Within r2SCAN, Ir3LaSi2 in P6/mmm (at a pressure of 7.5 GPa) is found to have a change in cell volume of -3.247 %. rutile-type tantalum dioxide was studied in PBEsol, where its volume per atom equals 12 Å³/atom. Experimentally, TaO2 (I41/a) has a volume of 11.31 Å³/atom (diffraction). Pt2GeSi in P4/mmm was studied in PBE, where its min. optical phonon freq. at Γ (imag. as negative) equals -61.28 cm-1. Within GW (G0W0@PBE), strontium peroxide in I4/mmm is found to have a calculated bandgap energy of 5.1 eV.